A two-dimensional structure of C was studied in DFT-PBE (remark: without LO-TO splitting), where its highest optical phonon frequency at Γ equals 1568 cm-1.
Within PET-MAD-S 1.6 (machine-learned potential), Pb2SSe (space group R-3m) (+3% biaxial strain in the (0001) plane) (remark: without LO-TO splitting) is found to have a highest optical phonon frequency at Γ of 178 cm-1.
Within PET-OMat-S (machine-learned potential), In₂GaAsSb₂ (space group Imm2, #44) (+2.4% biaxial strain in the (010) plane) (remark: without LO-TO splitting) is found to have a highest optical phonon frequency at Γ of 195 cm-1.
LuPb₂TaO₆ (space group R3, #146) was studied in MACE-MPA-0 (machine-learned potential) (remark: without LO-TO splitting), where its highest optical phonon frequency at Γ equals 708 cm-1.
Y₂InGaO₆ (space group R3, #146) (on the lattice of Sc2InGaO6) was studied in MACE-MPA-0 (machine-learned potential) (remark: without LO-TO splitting), where its highest optical phonon frequency at Γ equals 693 cm-1.
HgSO₄ (space group F4̄3m, #216) was studied in WC (remark: without LO-TO splitting), where its highest optical phonon frequency at Γ equals 1087 cm-1.
SbNbC₂ (space group P6₃mc, #186) was studied in PET-OMat-S (machine-learned potential) (remark: without LO-TO splitting), where its highest optical phonon frequency at Γ equals 685 cm-1.
Within DFT (r2SCAN), a two-dimensional structure of BSb (+1% biaxial strain in its plane) (remark: without LO-TO splitting) is found to have a highest optical phonon frequency at Γ of 696 cm-1.
Within MACE-MPA-0 (machine-learned potential), AlNbO₄ (space group Pmma, #51) (remark: without LO-TO splitting) is found to have a highest optical phonon frequency at Γ of 731 cm-1.
Within DFT-PBE, rutile-type ZnF₂ (remark: without LO-TO splitting) is found to have a highest optical phonon frequency at Γ of 480 cm-1. In the lab, it shows a highest zone-centre phonon of 522 cm⁻¹ (rutile, B2g Raman).
Within DFT-PBE, HfO2 (space group P42/nmc) (at 10 GPa) (remark: without LO-TO splitting) is found to have a highest optical phonon frequency at Γ of 686 cm-1. In experiments on HfO2 (P21/c) at ambient pressure, the highest zone-centre phonon is 773 cm⁻¹ (Raman scattering).
Within MACE-MPA-0 (machine-learned potential), RuCo₃Si₈ (space group C2/m, #12) (remark: without LO-TO splitting) is found to have a highest optical phonon frequency at Γ of 356 cm-1.
Within PET-OMAD-S+D3(BJ) (machine-learned potential), chalcopyrite CuGaSe₂ (space group I4̄2d, #122) (+1% uniaxial strain along [001], other dimensions held) (remark: without LO-TO splitting) is found to have a highest optical phonon frequency at Γ of 250 cm-1. In experiments on unstrained CuGaSe2 (chalcopyrite, I-42d), the highest zone-centre phonon is 273 cm⁻¹ (single crystal, E mode, Raman).
Within MACE-MPA-0 (machine-learned potential), CaGaSnH (space group P3m1, #156) (remark: without LO-TO splitting) is found to have a highest optical phonon frequency at Γ of 1198 cm-1.
La₂Ru₃Fe₃Si₄ (space group P2/m, #10) was studied in MACE-MPA-0 (machine-learned potential) (remark: without LO-TO splitting), where its highest optical phonon frequency at Γ equals 363 cm-1.
Within PET-MAD-S 1.6 (machine-learned potential), Sn₃C₅Si₄ (space group P3m1, #156) (remark: without LO-TO splitting) is found to have a highest optical phonon frequency at Γ of 1491 cm-1.
Within GFN1-xTB (tight binding), Ni4GeSi3 (space group P21) (remark: doubtful: it relaxed to a cell whose proportions differ from the given one's by over 8%; without LO-TO splitting) is found to have a highest optical phonon frequency at Γ of 287 cm-1.
Within PET-OMat-S (machine-learned potential), ZrTiSiGe (space group Pmmm) (remark: without LO-TO splitting) is found to have a highest optical phonon frequency at Γ of 361 cm-1.
Within PET-OMat-S (machine-learned potential), Y₂ScInN₄ (space group P2/m, #10) (remark: without LO-TO splitting) is found to have a highest optical phonon frequency at Γ of 560 cm-1.
Within DFT-PBEsol, α-B (space group R-3m) (-0.8% biaxial strain in the (10-10) plane) (remark: without LO-TO splitting) is found to have a highest optical phonon frequency at Γ of 1206 cm-1.
Ta2P3 (space group Pnma) was studied in PET-OMAD-S (machine-learned potential) (remark: without LO-TO splitting), where its highest optical phonon frequency at Γ equals 413 cm-1.
Within r2SCAN+rVV10, PdCl₂ (space group C2/m, #12) (remark: without LO-TO splitting) is found to have a highest optical phonon frequency at Γ of 323 cm-1.
Within DFT-PBEsol, wurtzite AlSb (-1.5% biaxial strain in the (10-10) plane) (remark: without LO-TO splitting) is found to have a highest optical phonon frequency at Γ of 329 cm-1. In experiments on unstrained AlSb (F-43m), the highest zone-centre phonon is 319 cm⁻¹ (infrared reststrahlen reflectivity).
Within DFT-PBE, CuAu-ordered Ga2SbAs (space group P-4m2) (remark: without LO-TO splitting) is found to have a highest optical phonon frequency at Γ of 224 cm-1.
Within DFT (LDA), orthorhombic GeS (space group Pnma) (+3.6% biaxial strain in the (100) plane) (remark: without LO-TO splitting) is found to have a highest optical phonon frequency at Γ of 316 cm-1.
Within DFT-PBEsol, ZrPtSi (space group F4̄3m, #216) (on the lattice of TiPtSi) (remark: without LO-TO splitting) is found to have a highest optical phonon frequency at Γ of 330 cm-1.
Within DFT (r2SCAN), GeSiO₄ (space group Cmmm, #65) (+3% biaxial strain in the (001) plane) (remark: without LO-TO splitting) is found to have a highest optical phonon frequency at Γ of 853 cm-1.
Ba₂SrHf₃O₉ (space group P4/mmm, #123) was studied in MACE-MPA-0 (machine-learned potential) (remark: without LO-TO splitting), where its highest optical phonon frequency at Γ equals 785 cm-1.
Within DFT-PBEsol, KCdI₃ (space group Pm3̄m, #221) (at 2 GPa) (remark: without LO-TO splitting) is found to have a highest optical phonon frequency at Γ of 152 cm-1.
CdMg₂N₂ (space group P3̄m1, #164) was studied in DFT-PBE (remark: without LO-TO splitting), where its highest optical phonon frequency at Γ equals 485 cm-1.
MgZnO₂ (space group P3m1, #156) (+1.5% biaxial strain in the (0001) plane) was studied in DFT-PBE (remark: without LO-TO splitting), where its highest optical phonon frequency at Γ equals 504 cm-1.
InBPAs (space group R3m, #160) was studied in MACE-MPA-0 (machine-learned potential) (remark: without LO-TO splitting), where its highest optical phonon frequency at Γ equals 532 cm-1.